Within rVV10, ScGeSbTe₄ in R3m (under biaxial strain of +3% in the (0001) plane) is found to have a calculated minimum vertical band gap of 0.352 eV.
Within rVV10, P₄S₅ in P2₁ is found to have an E_f of -0.2 eV/atom. Measurements on P4S5 (P21) find a formation enthalpy of -72.8 kcal/mol (298 K).
B2 NiAl (sheared by +2.25% between the [001] and [110] axes) was studied in HSE06 hybrid DFT, where its calculated E_g equals 0.0 eV. Measurements on unstrained NiAl (CsCl structure, Pm-3m) find a band gap of 0 eV (metallic, no gap).
Within HSE06 hybrid DFT, TiPt₅P in P4/mmm (remark: without LO-TO splitting) is found to have a highest phonon wavenumber at q = 0 (without LO–TO splitting) of 353 cm⁻¹.
Within MACE-MPA-0 (machine-learned potential), Pb3CdS2Se2 in R-3m is found to have a B_0 of 51 GPa.
TiV5Sb2 in P-4m2 was studied in r2SCAN meta-GGA, where its atomic volume equals 15 Å³/atom.
BaZrSe2 in P63/mmc was studied in r2SCAN meta-GGA, where its volumetric mass density equals 6.108 g/cc, its mean nearest-neighbour (NN) spacing equals 2.908 angstrom, its unit-cell parameter a equals 3.890 angstrom, its unit cell dimension c equals 16.04 angstrom and its mean Ba-site bond distance (CN = 6) equals 3.247 angstrom.
AuInS₂ in R-3m was studied in r2SCAN meta-GGA, where its atomic volume equals 24 Å³/atom.
Within r2SCAN meta-GGA, VGa in Cmcm (under biaxial strain of -0.75% in the (001) plane) is found to have a maximum distance from V to its first-shell neighbors of 2.887 angstrom and an out-of-plane strain normal to (001) of 0.757 %.
TiMo in Cmmm was studied in r2SCAN meta-GGA, where its electronic DOS in a window of about ±0.2 eV centered on the Fermi energy equals 1.125 states/eV per atom and its mean carrier speed at the Fermi energy equals 4.563 10⁵ m/s.
Mg₂Nb₂IBr₇ in Cm was studied in rVV10, where its atomic volume equals 27 Å³/atom.
Within optB88-vdW, WFe₂Ni in P4/mmm (under 7.5 GPa) is found to have a calculated E_g of 0.0 eV.
SrSnO₃ in Cmcm (uniaxial strain ∥ [100]: -0.8%) was studied in CHGNet 0.3.0+D3(BJ) (machine-learned potential), where its atomic volume equals 13 Å³/atom. When unstrained SrSnO3 (Pnma) is measured, the volume is 13.13 Å³/atom (diffraction).
Within r2SCAN meta-GGA, Mn₂FeNi in Pmm2 (under 6 GPa) is found to have a maximum distance from Ni to its first-shell neighbors of 2.486 angstrom and a relative volume change of -1.919 %.
Rb₂PbBrI₃ in Immm was studied in r2SCAN+SOC, where its E_f equals -1.4 eV/atom.
Within HSEsol+SOC, Ti3TaC2As2 in P3m1 is found to have a calculated E_g of 0.0 eV.
Within DFT-LDA, ZrSnSe₃Te in P3m1 is found to have an electronic DOS in a window of about ±0.2 eV centered on the Fermi energy of 0.266 states/eV per atom.
Nb₄VCr in Amm2 was studied in PET-OMat-S (machine-learned potential), where its polycrystalline transverse sound velocity equals 1.632 km/s and its Debye temperature from elastic constants equals 217.4 K.
Within r2SCAN meta-GGA, Sc₂TiN in Immm (with the lattice vectors of Sc₂ZrN) is found to have a ρ(300 K) of 52 μΩ·cm.
Within r2SCAN meta-GGA, SrSc₂O₄ in Ama2 (under biaxial strain of -0.5% in the (010) plane) is found to have a calculated E_g of 4.0 eV.
Within r2SCAN meta-GGA, CdI₃ in C2 is found to have an E_f of -0.7 eV/atom.
Within rVV10, TaB₂F₈ in C2/m (with the lattice vectors of VB₂F₈) is found to have a lowest zone-center optical phonon frequency (negative if imaginary) of 77.66 cm⁻¹.
Within DFT-LDA, Co₂Si₂Ge in P-3m1 is found to have an E_f of -0.4 eV/atom.
Within HSE06 hybrid DFT, Rb₂CuAuO₄ in Amm2 is found to have a highest Γ-point phonon frequency of the simulation cell of 663.1 cm⁻¹ and a mixing enthalpy with respect to Cmcm RbCuO₂ and Cmcm RbAuO₂ of 11.51 meV atom⁻¹.
Within MGGAC, Pd3Se2 in R32 is found to have an electronic DOS in a window of about ±0.2 eV centered on the Fermi energy of 0.380 states/eV per atom.
wurtz-stannite Ag₂CdSiS₄ (under biaxial strain of +1.2% in the (010) plane) was studied in DFT (PBEsol), where its lowest zone-center optical phonon frequency (negative if imaginary) equals 34.06 cm⁻¹.
NiAs-type TiS (uniaxial strain ∥ [1-100]: -3.6%) was studied in PET-MAD-S 1.6 (machine-learned potential), where its strain energy per atom equals 9.661 meV atom⁻¹ and its σ_uniaxial (tensile > 0) equals -5.776 GPa.
Within DFT (PBEsol), Al₃PAs₂ in P6₃mc is found to have a B_0 of 77 GPa.
BaSrAg₂Ge₆ in Amm2 was studied in optB88-vdW, where its electronic DOS in a window of about ±0.4 eV centered on the Fermi energy equals 0.343 states/eV per atom and its mixing enthalpy with respect to I4mm SrAgGe₃ and I4mm BaAgGe₃ equals 2.149 meV atom⁻¹.
Within PET-OMAD-S (machine-learned potential), AgGaSeTe in I2₁2₁2₁ (remark: without LO-TO splitting) is found to have a highest phonon wavenumber at q = 0 (without LO–TO splitting) of 219 cm⁻¹.
Zr₂PdPt₃Al₂ in P3m1 was studied in DFT (PBEsol), where its E_f equals -1.1 eV/atom.
Mg₄CdZnO₆ in Pm was studied in SevenNet-l3i5 (machine-learned potential), where its polycrystalline shear modulus in the Voigt-Reuss-Hill approximation equals 28.09 GPa, its polycrystalline Young's modulus (Hill) equals 76.13 GPa, its highest Γ-point phonon frequency of the simulation cell equals 658.8 cm⁻¹, its mixing enthalpy with respect to P-4m2 Mg₅ZnO₆ and P-4m2 Cd₅ZnO₆ equals 14.76 meV atom⁻¹, its Poisson's ratio from the Hill-averaged bulk and shear moduli equals 0.355 and its aggregate compressional wave velocity V_P equals 6.218 km/s.